{"compound": "orthorhombic CaCl₂", "space_group": "#58", "method": "DFT-r2SCAN", "computed least direct gap [eV]": 6.02, "experimental value": "band gap = 10.5 eV (single crystal, XPS and quantum yield)"}
{"compound": "HfZrO4", "space_group": "P21/c", "method": "DFT-HSE06", "computed least direct gap [eV]": 5.41}
{"compound": "Ba1 Cu2 Se4 Sn1", "space_group": "#40", "method": "HSE06+D3", "computed least direct gap [eV]": 1.75, "computed band gap with spin-orbit coupling [eV]": 1.68, "density [g/cm³]": 5.77, "energy above competing phases [meV/atom]": 1, "experimental value": "band gap = 1.72 eV (orthorhombic), band gap = 1.72 eV (powder), density = 5.501 g/cm³ (orthorhombic, calculated from X-ray cell)"}
{"compound": "Ge4(CO3)Br6·H2O", "space_group": "P21/m", "method": "DFT-HSE06", "computed least direct gap [eV]": 3.81}
{"compound": "Ba1 Ga1 La1 O4", "space_group": "#19", "method": "DFT-HSE06", "computed least direct gap [eV]": 5.64}
{"compound": "Ra2 Sn1", "space_group": "#62", "method": "DFT-HSE06", "computed least direct gap [eV]": 0.24}
{"compound": "SrVTeO6", "space_group": "P-31c", "method": "DFT-HSE06", "computed least direct gap [eV]": 3.06}
{"compound": "SiTe", "space_group": "Cmc21", "method": "r2SCAN+rVV10", "computed least direct gap [eV]": 0.71}
{"compound": "As4 Pb1 Sr4", "space_group": "#218", "method": "DFT-HSE06", "computed least direct gap [eV]": 0.95}
{"compound": "CuPt-ordered GaAlAs2", "space_group": "R3m", "method": "DFT-HSE06", "computed least direct gap [eV]": 1.77, "computed band gap with spin-orbit coupling [eV]": 1.66}
{"compound": "Ba1 Cl6 Sn2", "space_group": "#12", "method": "HSE06+D3", "computed least direct gap [eV]": 3.93, "computed band gap with spin-orbit coupling [eV]": 3.86, "density [g/cm³]": 3.65, "energy above competing phases [meV/atom]": 55}
{"compound": "CsSbClF3", "space_group": "Pbca", "method": "DFT-r2SCAN", "computed least direct gap [eV]": 4.91}
{"compound": "Cd2TeSe", "space_group": "P-4m2", "method": "DFT-HSE06", "computed least direct gap [eV]": 1.35, "computed band gap with spin-orbit coupling [eV]": 1.11}
{"compound": "In1 N4 P1 Zn2", "space_group": "#31", "method": "DFT-HSE06", "computed least direct gap [eV]": 2.87, "computed band gap with spin-orbit coupling [eV]": 2.86}
{"compound": "Ag8 Ge4 Hg3 O16 W1", "space_group": "#1", "method": "DFT-HSE06", "computed least direct gap [eV]": 0.73}
{"compound": "Hf3 Li4 S8", "space_group": "#166", "method": "DFT-HSE06", "computed least direct gap [eV]": 1.67}
{"compound": "C8 F12 Pt1 S4", "space_group": "#14", "method": "DFT-HSE06", "computed least direct gap [eV]": 1.49, "computed band gap with spin-orbit coupling [eV]": 1.52}
{"compound": "K1 Li1 O1", "space_group": "#64", "method": "DFT-HSE06", "computed least direct gap [eV]": 4.13}
{"compound": "Sc6TeO12", "space_group": "R-3", "method": "DFT-HSE06", "computed least direct gap [eV]": 5.40, "computed band gap with spin-orbit coupling [eV]": 5.41}
{"compound": "Cr2 O4 Si1", "space_group": "#70", "method": "DFT-HSE06", "computed least direct gap [eV]": 3.98, "density [g/cm³]": 4.18, "energy above competing phases [meV/atom]": 49}
{"compound": "Be1 S4 Zn3", "space_group": "#121", "method": "DFT-HSE06", "computed least direct gap [eV]": 4.06}
{"compound": "Bi2 Li4 O5", "space_group": "#2", "method": "DFT-HSE06", "computed least direct gap [eV]": 3.59, "computed band gap with spin-orbit coupling [eV]": 3.47}
{"compound": "O4 Y2 Zn1", "space_group": "#227", "method": "DFT-HSE06", "computed least direct gap [eV]": 4.25, "computed band gap with spin-orbit coupling [eV]": 4.24}
{"compound": "Cu2MgGeTe4", "space_group": "I-42m", "method": "DFT-HSE06", "computed least direct gap [eV]": 0.92, "computed band gap with spin-orbit coupling [eV]": 0.66}